First-principles data

compound & space group & functional & modulus of rigidity (G) [GPa] & elastic modulus (E) [GPa] & expt. \\
\hline
MnRh$_2$Ga$_2$Al$_2$ & R$\bar{3}$m & r2SCAN & 61 & 162 & - \\
Ba$_2$SnSiAs$_4$ & C2/c & r2SCAN & 23 & 58 & - \\
X2-Lu$_2$SiO$_5$ & C2/c & r2SCAN+rVV10 & 69 & 169 & shear modulus = 71 GPa (polycrystal, 295 K, impulse excitation), Young's modulus = 176 GPa (polycrystal, 295 K, impulse excitation) \\
Ca$_3$Hf$_5$Zr$_2$N$_{10}$ & R$\bar{3}$m & r2SCAN & 159 & 381 & - \\
Li$_3$CuHgZnSnSiS$_8$ & P2 & r2SCAN & 21 & 56 & - \\
Bi$_2$O$_2$(SO$_3$) & P1 & r2SCAN+rVV10 & 36 & 89 & - \\
Mo2Ru2N & P63/mmc & r2SCAN & 166 & 424 & - \\
Cd$_8$Zn$_{24}$OTe$_{31}$ & R3m & r2SCAN & 21 & 56 & - \\
HfTaC$_2$ & I4$_1$/amd & r2SCAN & 220 & 528 & HfTaC2 (alloy, Fm-3m): Young's modulus = 549 GPa (95.7% dense) \\
LiBi4S7 & C2/m & r2SCAN+rVV10 & 20 & 53 & - \\
K$_8$Ba$_7$Nb$_8$TeS$_{32}$ & P1 & r2SCAN & 11 & 28 & - \\
BaPdSe & Cmcm & r2SCAN & 13 & 36 & - \\